{"compound": "PbFe12O19", "space_group": "P63/mmc", "observed": "a = 5.88, c = 23.02 Å (magnetoplumbite (M-type), 298 K)", "method": "PBE+D3", "remark": "D3 may have made this false", "lattice constant a [Å]": 5.825, "lattice constant c [Å]": 22.917}
{"compound": "orthorhombic CsGdZnTe3", "space_group": "Cmcm", "observed": "a = 4.416, b = 16.715, c = 11.699 Å (153 K, diffraction, on the paper's own axes)", "method": "RPBE", "lattice constant a [Å]": 4.555, "lattice constant b [Å]": 17.919, "lattice constant c [Å]": 12.053}
{"compound": "alpha-Tl", "observed": "a = 3.46 Å (hex)", "method": "r2SCAN+D3", "lattice constant a [Å]": 3.501, "lattice constant c [Å]": 5.522}
{"compound": "hexagonal GeO2", "observed": "a = 4.987, c = 5.652 Å (α-quartz type, 299 K)", "method": "vdW-DF3-opt2", "lattice constant a [Å]": 4.958, "lattice constant c [Å]": 5.701}
{"compound": "monoclinic SrMgF4", "space_group": "P2_1", "method": "vdW-DF-cx", "lattice constant a [Å]": 7.526, "lattice constant b [Å]": 16.961, "lattice constant c [Å]": 7.819, "cell angle β [degrees]": 104.94}
{"compound": "columbite NiNb2O6", "observed": "a = 14.023, b = 5.677, c = 5.018 Å (columbite, orthorhombic, 300 K, Pbcn setting, powder XRD, on the paper's own axes)", "method": "DFT-PBEsol", "lattice constant a [Å]": 13.929, "lattice constant b [Å]": 5.649, "lattice constant c [Å]": 4.996}
{"compound": "orthorhombic IrSe2", "space_group": "Pnma", "observed": "a = 20.94, b = 3.74, c = 5.93 Å (diffraction, on the paper's own axes)", "method": "DFT-PBE", "lattice constant a [Å]": 21.245, "lattice constant b [Å]": 3.800, "lattice constant c [Å]": 6.015}
{"compound": "bcc Rb", "observed": "a = 5.7 Å (bcc, A2, 273 K)", "method": "DFT (LDA)", "lattice constant a [Å]": 5.377}
{"compound": "Pd2Ga", "space_group": "Pnma", "observed": "a = 5.483, b = 4.056, c = 7.786 Å (295 K, diffraction, on the paper's own axes)", "method": "LAK", "lattice constant a [Å]": 5.736, "lattice constant b [Å]": 4.134, "lattice constant c [Å]": 7.929}
{"compound": "monoclinic MnPS3", "space_group": "C2/m", "observed": "a = 6.077, b = 10.524, c = 6.796 Å (on the paper's own axes)", "method": "PBE+D3", "remark": "D3 may have made this false", "lattice constant a [Å]": 5.954, "lattice constant b [Å]": 10.330, "lattice constant c [Å]": 6.623, "cell angle β [degrees]": 107.19}
{"compound": "yttrium iron garnet (Y3Fe5O12)", "observed": "a = 12.376 Å", "method": "r2SCAN+U", "lattice constant a [Å]": 12.394}
{"compound": "orthorhombic BaY2ZnO5", "space_group": "Pnma", "observed": "a = 12.324, b = 5.706, c = 7.068 Å (diffraction, on the paper's own axes)", "method": "r2SCANh", "lattice constant a [Å]": 12.306, "lattice constant b [Å]": 5.698, "lattice constant c [Å]": 7.061}
{"compound": "L21 Ni2TiGa", "observed": "a = 5.88 Å (diffraction)", "method": "optB88-vdW", "lattice constant a [Å]": 5.883}
{"compound": "orthorhombic Ba2SmInSe5", "space_group": "Cmc2_1", "observed": "a = 4.287, b = 18.805, c = 13.25 Å (153 K, diffraction, on the paper's own axes)", "method": "vdW-DF-cx", "lattice constant a [Å]": 4.289, "lattice constant b [Å]": 18.716, "lattice constant c [Å]": 13.192}
{"compound": "orthorhombic EuF3", "space_group": "Pnma", "observed": "a = 6.623, b = 7.018, c = 4.396 Å (293 K, X-ray diffraction, on the paper's own axes)", "method": "revPBE+D3", "lattice constant a [Å]": 6.672, "lattice constant b [Å]": 7.105, "lattice constant c [Å]": 4.460}
{"compound": "chalcostibite CuSbS2", "observed": "a = 6.016, b = 3.797, c = 14.499 Å (powder XRD, on the paper's own axes)", "method": "rev-vdW-DF2", "lattice constant a [Å]": 6.090, "lattice constant b [Å]": 3.807, "lattice constant c [Å]": 14.401}
{"compound": "orthorhombic OsSb2", "space_group": "Pnnm", "observed": "a = 5.938, b = 6.696, c = 3.204 Å (298 K, diffraction, on the paper's own axes)", "method": "rVV10", "lattice constant a [Å]": 6.074, "lattice constant b [Å]": 6.844, "lattice constant c [Å]": 3.299}
{"compound": "cubic Pd2ZrGa", "space_group": "Fm-3m", "observed": "a = 6.375 Å (polycrystal, powder XRD)", "method": "rev-vdW-DF2", "lattice constant a [Å]": 6.421}
{"compound": "corundum-type Mg4Ta2O9", "observed": "a = 5.17, c = 14.143 Å (Nb2Mn4O9 type)", "method": "DFT-HSE06", "lattice constant a [Å]": 5.153, "lattice constant c [Å]": 14.027}
{"compound": "α-YAl3", "observed": "a = 6.276, c = 4.582 Å (Ni3Sn type, single crystal, X-ray diffraction)", "method": "PBE0", "lattice constant a [Å]": 6.257, "lattice constant c [Å]": 4.625}
{"compound": "cubic Sr(NO3)2", "space_group": "Pa-3", "observed": "a = 7.83 Å (G2_1 type, cubic)", "method": "DFT-r2SCAN", "lattice constant a [Å]": 7.768}
{"compound": "orthorhombic CaBr2", "observed": "a = 6.584, b = 6.871, c = 4.342 Å (diffraction, on the paper's own axes)", "method": "SCAN", "lattice constant a [Å]": 6.552, "lattice constant b [Å]": 6.919, "lattice constant c [Å]": 4.318}
{"compound": "zircon-type TmPO4", "observed": "a = 6.839, c = 5.986 Å (tetragonal)", "method": "optB88-vdW", "lattice constant a [Å]": 6.832, "lattice constant c [Å]": 5.999}
{"compound": "orthorhombic CaMgSi", "space_group": "Pnma", "observed": "a = 7.441, b = 4.41, c = 8.292 Å (100 K, diffraction, on the paper's own axes)", "method": "r2SCAN+D4", "lattice constant a [Å]": 7.453, "lattice constant b [Å]": 4.417, "lattice constant c [Å]": 8.246}